When Cu2SiS3 (space group Cmc21) is calculated with HSE06, the theoretical minimum vertical band gap is 2.748 eV. As measured, Cu2SiS3 (Cc) has a band gap of 2.56 eV (powder).
When MoWCoNi4Cu (space group I4mm) is calculated with r2SCAN (remark: doubtful: it includes the strain energy of another functional's geometry), the ΔH_mix relative to W2CoNi4Cu (P4/mmm) and Mo2CoNi4Cu (P4/mmm) is -15.67 meV per atom.
We ran r²SCAN+D4 on a 2D form of Ga2S2Te (space group R-3m) (2 layers) and found that its work function φ is 5.41 eV.
We ran HSE06 on the scandium hafnium palladium germanide Sc2HfPd3Ge3 (space group Amm2) (remark: doubtful: it includes the strain energy of another functional's geometry) and found that its formation energy per atom is -1.04 eV atom⁻¹.
We ran r²SCAN+SOC on the (10-10) surface of MgIr2 (space group P63/mmc) (13.4 Å film) (remark: doubtful: it includes the strain energy of another functional's geometry) and found that its surface energy γ is 2.00 J/m^2.
When a neutral B interstitial (B_i) in Al3B5N5P3 (space group Cm) (32-atom cell) is calculated with r²SCAN+D3(BJ)-ATM, the total magnetic moment per cell is 0.936 μ_B and the highest spin moment of any atom is 0.189 μ_B.
We ran PBEsol on Pb2SnSTe2 (space group Cm) and found that its theoretical band gap is 0.21 eV.
When an Au substitutional on Cu (Au_Cu) (6-fold site) in intermetallic Ni4Cu3In3 (space group P-3m1) (1 in 9) is calculated with BLYP, the D(E) averaged from about 0.4 eV below to about 0.4 eV above E_F is 0.562 states/eV per atom.
When a neutral Pt vacancy (V_Pt) (12-fold site) in barium calcium platinum boride Ba2CaPt7B2 (space group C2/m) (36-atom cell, from the pure elements) is calculated with r²SCAN-L (remark: doubtful: it includes the strain energy of another functional's geometry), the ΔE_f is 1.64 eV.
We ran BEEF-vdW on CdHg4S2Se3(100) (space group Imm2) (8.5 Å film) (remark: doubtful: it includes the strain energy of another functional's geometry) and found that its surface energy γ is 0.21 J/m^2.
When Li substituting for Mg in CaMg2Au2 (space group I4/mmm) (1 in 10) is calculated with HSE06, the D(E) averaged from about 0.4 eV below to about 0.4 eV above E_F is 0.356 states/eV per atom.
When the (100) surface of EuHfS3 (space group Pnma) (14.1 Å film) is calculated with r2SCAN, the ionization potential (IP) is 4.29 eV.
When a neutral In vacancy (V_In) (site 6 of 6) in In3PAs2 (space group P3m1) (48-atom cell) is calculated with r2SCAN, the average outward displacement of the defect's nearest neighbors is -0.266 angstrom and the maximum change in position of a host atom is 0.299 angstrom.
We ran LAK on W2SSeTe2 (space group P3m1) and found that its theoretical largest E_g near the Fermi energy is 0.246 eV and its theoretical ε(lowest unoccupied) − ε(highest occupied) is 0.246 eV.
When the francium rubidium tantalum telluride FrRb2TaTe4 (space group I-42m) is calculated with HSE06, the theoretical minimum vertical band gap is 2.089 eV.
We ran PET-OMat-S (machine-learned potential) on the (110) surface of Y2CoAl (space group P4/mmm) (9.6 Å film) and found that its surface energy γ is 1.10 J/m^2.
When CdInPSe(11-20) (space group R3m) (6.3 Å film) is calculated with PBEsol, the ionization potential (IP) is 5.44 eV.
When the titanium tin tantalum sulfide TiSnTaS6 (space group Cm) is calculated with vdW-DF-cx, the D(E) averaged from about 0.4 eV below to about 0.4 eV above E_F is 0.330 states/eV per atom.
When Sn2CdTeS2 (space group Cmcm) is calculated with r²SCAN+SOC, the volume per atom is 26.7 Å3/atom.
We ran HSE12s on Sn2InSbTe5 (space group Cmc21) and found that its theoretical minimum vertical band gap is 1.286 eV.
When the cesium sodium lithium telluride Cs2NaLiTe2 (space group P-4m2) is calculated with r2SCAN, the G_Hill is 7.85 GPa, the Young's modulus E in the Hill approximation is 20.39 GPa, the elastic tensor component C11 is 29.84 GPa, the elastic tensor component C12 is 8.75 GPa, the elastic tensor component C13 is 12.32 GPa and the elastic tensor component C33 is 25.15 GPa.
When a Mg substitutional on vanadium (Mg_V) in zinc vanadium aluminum oxide ZnVAlO4 (space group Imma) (1 in 4) is calculated with PBEsol, the D(E) averaged from about 0.4 eV below to about 0.4 eV above E_F is 0.305 states/eV per atom, the near-E_F spin polarization is 99.20 %, the total magnetic moment per cell is 5 μ_B and the highest spin moment of any atom is 1.439 μ_B.
We ran LDA on a S substitutional on N (S_N) (next to 1 Al, 3 Sc and 2 Y) in yttrium scandium aluminum nitride YSc4AlN6 (space group Cm) (1 in 12) and found that its theoretical largest E_g near the Fermi energy is 0.203 eV and its theoretical ε(lowest unoccupied) − ε(highest occupied) is 0.000 eV.
We ran r2SCAN on intermetallic SrMgLaIn(110) (space group F-43m) (5.6 Å film) and found that its mean nearest-neighbor separation is 3.261 angstrom, its slab thickness between the outermost nuclei is 3.888 angstrom and its shortest interatomic distance d_min is 3.123 angstrom.